Simulation summary

Task: estimate the r2SCAN result for BaRh2Ge2 (barium rhodium germanide) (I4/mmm, tetragonal).
Answer: lattice parameter a 4.187 angstrom, lattice parameter c 12.20 angstrom, density 7.586 g/cm^3, average nearest-neighbour interatomic distance 2.640 angstrom and smallest interatomic separation 2.432 angstrom

Task: estimate the r²SCAN+D3(BJ)-ATM result for a Ti atom occupying an Y lattice site (TiY) (site 2 of 2) in Y2ZnO4 (yttrium zinc oxide) (C2/m, monoclinic) (1 in 8).
Answer: net spin magnetization integrated over the cell 1 Bohr magnetons and largest on-site spin moment 0.069 Bohr magnetons

Task: estimate the PBEsol result for a (11-20)-oriented surface of Rb2YScS4 (rubidium yttrium scandium sulfide) (P-3m1, trigonal) (9.8 Å film).
Answer: EA 2.47 eV

Q: What does r2SCAN give for a (001)-oriented surface of Pt-Ni-Cu compound Pt2NiCu3 (I4_1/amd, tetragonal) (5.5 Å film)?
A: The spin polarisation in the vicinity of the Fermi level is -53.63 % and the largest on-site spin moment is 0.892 Bohr magnetons.

Q: What does r2SCAN give for a Si atom occupying a Ga lattice site (SiGa) (site 3 of 4) in InGa4P4As (Cm, monoclinic) (1 in 12)?
A: The ΔE_sub is 1.75 eV.

Task: estimate the HSE06 result for an Al atom occupying a Si lattice site (AlSi) (site 2 of 2) in CaZrIr4Si4 (calcium zirconium iridium silicide) (P4/mmm, tetragonal) (1 in 16).
Answer: electronic DOS in a window of about ±0.4 eV centered on the Fermi energy 0.256 states/eV per atom

When CsTmS2 (R-3m) is measured, a = 4.022, c = 23.941 Å.
Task: estimate the PBEsol result for CsTmS2 (R-3m).
Answer: lattice parameter a 4.024 angstrom, lattice parameter c 23.60 angstrom, density 5.509 g/cm^3, average nearest-neighbour interatomic distance 2.897 angstrom and smallest interatomic separation 2.720 angstrom

Q: What does r2SCAN give for a neutral vacancy on the Pt sublattice (VPt) in CuPtSb (copper platinum antimonide) (F-43m, cubic) (24-atom cell)?
A: The mean outward NN displacement Δr around the defect is -0.200 angstrom and the largest displacement of a host atom is 0.222 angstrom.